Compound  Space group  Case  Functional  E_vac − E_VBM [eV]  measured
monoclinic BeCd2MgS4  Pc, No. 7  (010) surface  r²SCAN  6.53  -
tetragonal BeB2O4  I-42d, No. 122  (101) surface  r²SCAN  7.61  -
orthorhombic GeS  -  (100) surface  r²SCAN  5.09  GeS (orthorhombic layered, Pnma): ionisation energy 5.74 eV (XPS)
orthorhombic Hf3N4  Pnma, No. 62  (001) surface  r²SCAN  5.43  -
trigonal Si2C2H  P-3m1, No. 164  (0001) surface  r²SCAN+rVV10  4.09  -
orthorhombic BeCu2SiTe4  Pmn21, No. 31  (010) surface  r²SCAN+rVV10  4.47  -
orthorhombic PtSr2O4  Pbca, No. 61  (001) surface  r²SCAN  2.94  -
cubic AcSCl  F-43m, No. 216  (110) surface  r²SCAN  5.31  -
monoclinic BaCs2SiO4  P21/c, No. 14  (100) surface  r²SCAN  3.25  -
hexagonal AlInS3  P61, No. 169  (11-20) surface  r²SCAN  6.46  -
Ca4Zn2As2Te3  P-3m1  (10-13) surface  r²SCAN  4.45  -
Ca3TiO5  P4/mmm  (110) surface  r²SCAN  5.67  -
Ra3GaN3  P63/m  (0001) surface  r²SCAN  2.60  -
monoclinic BaSrO4  C2/m, No. 12  (100) surface  r²SCAN  4.79  -
orthorhombic MgBa2O3  Immm, No. 71  (110) surface  r²SCAN  3.46  -
α-quartz-type BeF2  -  (10-11) surface  r²SCAN+rVV10  9.37  -
BeNiAl4O8  R-3m  (01-15) surface  r²SCAN+U  6.04  -
orthorhombic AlSi2C2N  Cmc21, No. 36  (010) surface  r²SCAN  5.73  -
cubic Ta2Cd2O7  Fd-3m, No. 227  (110) surface  r²SCAN  6.17  -
monoclinic Cr2CuO7  P21, No. 4  (001) surface  r²SCAN+U+rVV10  8.51  -
needle-like HfSrSe3  -  (100) surface  r²SCAN+rVV10  6.02  -
rhombohedral Ca2O4H2  R-3m, No. 166  (0001) surface  r²SCAN  3.83  -
KNbSe2  Cm  (010) surface  r²SCAN+rVV10  3.37  -
monoclinic InBiCs2S4  P2/c, No. 13  (121) surface  r²SCAN+rVV10  4.31  -